crystal	space group	system	experiment	method	remark	result
Ni2Pd2Cu	Cmcm	-	-	r²SCAN	-	unit-cell parameter a 3.699 Å; b-axis length 18.58 Å; c lattice constant 3.673 Å; calculated density 10.36 g cm⁻³; average nearest-neighbor distance 2.587 Å
In₃CuO (indium copper oxide)	P4/mbm, tetragonal	-	-	MACE-MPA-0 (machine-learned potential)	doubtful: it relaxed to a cell whose proportions differ from the given one's by over 8%	V/N 15.9 A^3/atom
TiAlO₃ (titanium aluminum oxide)	R3̄, rhombohedral	under biaxial strain of +1% in the (0001) plane	-	r²SCAN	-	near-Fermi-level density of states (DOS, window half-width ≈ 0.2 eV) 0.399 states/eV per atom; degree of spin polarisation around E_F 100 %; maximum spin magnetic moment on a single atom 0.860 Bohr magnetons; strain energy per atom 2.519 meV per atom; average of the two in-plane principal stresses (tension taken as positive) 4.426 GPa
C₁₇H₁₀FN₃O₂	P1̄, triclinic	P = 4.5 GPa	-	rVV10	-	wavenumber of the lowest-lying optical phonon at the Brillouin zone centre (negative if imaginary) 43.56 cm⁻¹
NiPt	Amm2	-	-	r²SCAN	-	V/N 13.3 A^3/atom
Pb₃Be₃S₂Se₄	Cm, monoclinic	-	-	PET-OMAD-S (machine-learned potential)	-	V/N 24.2 A^3/atom
Pb₆CdSnSe₈ (lead cadmium tin selenide)	P2/m, monoclinic	under uniaxial strain of -1.5% in the [100] direction, other dimensions fixed	-	r²SCAN	-	theoretical VBM–CBM gap 0.26 eV
FePdS2	P-6m2	-	-	OFR2	-	near-Fermi-level density of states (DOS, window half-width ≈ 0.2 eV) 0.802 states/eV per atom; average band velocity magnitude at E_F 2.690 10⁵ m/s; degree of spin polarisation around E_F -15.30 %; maximum spin magnetic moment on a single atom 1.763 Bohr magnetons
TaSi₇C₃Ge₅	R3m, rhombohedral	-	-	GFN1-xTB (tight binding)	-	theoretical VBM–CBM gap 0.00 eV
Mo4SnSTe9	Cm	-	-	HSE	-	theoretical VBM–CBM gap 0.00 eV
ordered Sn₀.₆Si₀.₄	R3̄m, rhombohedral	under biaxial strain of +2% in the (0001) plane	-	r²SCAN	-	strain component in the direction normal to (0001) -0.822 %
intermetallic Cu₈Al	C2/m, monoclinic	-	-	r²SCAN	-	reflectance at 589 nm 76.65 %; index of refraction at 589 nm 0.833; extinction coefficient at 589 nm 3.304; index of refraction at 193 nm 1.197; extinction coefficient at 193 nm 1.754
K₂VBr₆ (potassium vanadium bromide)	Fm3̄m, cubic	ISPIN = 1	-	r²SCAN	doubtful: it includes the strain energy of another functional's geometry	ΔE with respect to the FM-initialized state 385.7 meV per V atom
CoRhNi₄Zn₂C₂	I4/mmm, tetragonal	-	-	GGA-PBEsol	-	single-crystal elastic constant C33 471.4 GPa; single-crystal elastic constant C44 69.63 GPa; polycrystalline Poisson's ratio ν (Hill average) 0.330; aggregate compressional wave velocity V_P 6.354 km s⁻¹; transverse wave speed c_T in a polycrystalline solid 3.202 km s⁻¹; Debye temperature (elastic) 485.9 K
vacancy-ordered double perovskite rubidium hexachlorostannate(IV)	-	-	volume 28.94 Å³/atom (diffraction)	BLYP	-	V/N 33.6 A^3/atom
intermetallic TiAg₅	P4/mmm, tetragonal	-	-	GGA-PBEsol	-	V/N 16.6 A^3/atom